{"compound": "monoclinic lutetium orthotantalate", "space_group": "P2_1", "system": "compare: structure", "method": "DFT-PBE", "equilibrium volume V0 (GGA-PBE) [Å³ per atom]": 11.52, "PBE formation energy [eV per atom]": -3.141, "measured": "LuTaO4 (P2/c): volume 11.92 Å³/atom (diffraction)"}
{"compound": "monoclinic Ag1 Au2 Bi2 K3", "space_group": "C2/m", "method": "r²SCAN+rVV10", "Young's modulus [GPa]": 31}